We ran SCAN+rVV10 on the (100) face of NaLiZnO2 (C2/m) (film thickness 21.1 Å) and found that its calculated bandgap is 2.19 eV.
When VAu3 (P63/mmc) is calculated with PBEsol+SOC (remark: not the ground state), the calculated bandgap is 0.00 eV.
When TaMo3Se8 (Pm) is calculated with hybrid DFT (HSE06), the calculated bandgap is 0.00 eV.
We ran HSEsol on the (010) face of Sr3Au2Ga4 (C2/m) (film thickness 4.5 Å) and found that its calculated bandgap is 0.00 eV.
When NbNO (C2/m) is calculated with DFT-PBEsol, the calculated bandgap is 1.71 eV. In experiments on NbNO (P21/c), the band gap is 2.1 eV (film).
When the (101) face of Y3ScAg2 (P4/mmm) (film thickness 17.0 Å) is calculated with mBEEF, the calculated bandgap is 0.00 eV.
We ran DFT (LDA) on the (110) face of LaYAg2 (Fm-3m) (film thickness 13.0 Å) and found that its calculated bandgap is 0.00 eV.
We ran MVS on a (001) film of RbNaMgO2 (about 9 Å thick (on the ordered crystal's own axes), with Tl for the outermost Rb) and found that its calculated bandgap is 2.57 eV.
When the (100) face of Rh3In (Pmmn) (film thickness 4.5 Å) is calculated with r2SCAN+SOC, the calculated bandgap is 0.00 eV.
We ran hybrid DFT (HSE06) on the (110) face of CsLiSeO4 (F-43m) (film thickness 5.8 Å) and found that its calculated bandgap is 5.93 eV.
We ran BEEF-vdW on TiRh2Pd (P4/mmm) and found that its calculated bandgap is 0.00 eV.
We ran HSE06+D3(BJ) on SnSTe (P21/c) and found that its calculated bandgap is 1.78 eV.
We ran DFT (r2SCAN) on the (100) face of Cd3Zn2S2Te3 (Imm2) (film thickness 6.4 Å) and found that its calculated bandgap is 1.33 eV.
When the (001) surface of Fe2Al (I41/amd) (11.2 Å film) is calculated with hybrid DFT (HSE06), the calculated bandgap is 0.00 eV.
We ran vdW-DF-C09 on the (0001) face of Ta3W4Mo2 (P-3m1) (film thickness 16.5 Å) and found that its calculated bandgap is 0.00 eV.
We ran SOGGA on Ta2Te3 (P21/m) and found that its calculated bandgap is 0.00 eV.
When the (100) surface of Cs2SnCl4Br2 (I4/mmm) (11.3 Å film) is calculated with HSEsol, the calculated bandgap is 3.56 eV.
We ran hybrid DFT (HSE06) on the (110) surface of YSc2Al (P4mm) (4.7 Å film) and found that its calculated bandgap is 0.00 eV.
When a (001) surface slab of BaMg2Au (≈13-Å-thick layer with the outermost Mg substituted by In, indices in the ordered crystal's lattice basis) is calculated with hybrid DFT (HSE06), the calculated bandgap is 0.00 eV.
We ran HSEsol on Ti3Ag2Al (P4/mmm) and found that its calculated bandgap is 0.00 eV.
We ran hybrid DFT (HSE06) on the (101) surface of Pd2Al (I4/mmm) (14.1 Å film) and found that its calculated bandgap is 0.00 eV.
We ran HSEsol+SOC on the (10-10) face of Ti6Bi2P (P-62m) (film thickness 6.3 Å) and found that its calculated bandgap is 0.00 eV.
When Au3In3Sn2 (Pmm2) is calculated with hybrid DFT (HSE06), the calculated bandgap is 0.00 eV.
We ran DFT-PBEsol on the (001) face of Pd8Zn2As (Immm) (film thickness 13.2 Å) and found that its calculated bandgap is 0.00 eV.